Formula	Symmetry	Case	Method	Remark	Result	experiment
triclinic Ag<sub>2</sub>AlGaSTe<sub>3</sub>	P1, #1	-	PBEsol	-	electron effective mass 0.10 electron masses	-
hexagonal V<sub>5</sub>Ge<sub>3</sub>	P6<sub>3</sub>/mcm, #193	-	r2SCAN	doubtful	volume 14.1 Å³ per atom	volume = 14.23 Å³/atom (diffraction)
monoclinic C<sub>2</sub>H<sub>6</sub>Cd	P2<sub>1</sub>/c, #14	at p = 0.5 GPa	HSE06+D3	-	volume 10.2 Å³ per atom	C2H6Cd (P21/c) at ambient pressure: volume = 11.16 Å³/atom (150 K, diffraction)
monoclinic C<sub>6</sub>H<sub>11</sub>Cl<sub>3</sub>O<sub>2</sub>	P2<sub>1</sub>/c, #14	at p = 2 GPa	r2SCAN+D3(BJ)	-	volume 8.9 Å³ per atom	C6H11Cl3O2 (P21/c) at ambient pressure: volume = 10.42 Å³/atom (223 K, diffraction)
monoclinic Cd<sub>3</sub>Zn<sub>2</sub>Se<sub>3</sub>Te<sub>2</sub>	Cm, #8	-	GLLB-SC	-	hole mass (harmonic mean over directions) 0.245 m_e	-
monoclinic K<sub>3</sub>BBi<sub>2</sub>	C2/c, #15	-	HSE06	-	computed band gap 1.20 eV	-
tetragonal Ni<sub>8</sub>B<sub>3</sub>C	P422, #89	under biaxial strain of +2.4% in the (110) plane, other dimensions fixed	HISS	-	computed band gap 0.00 eV	-
tetragonal LaRu<sub>2</sub>SiP	I4mm, #107	-	PBEsol	-	density of states within about 0.2 eV of the Fermi level 0.440 states/eV per atom	-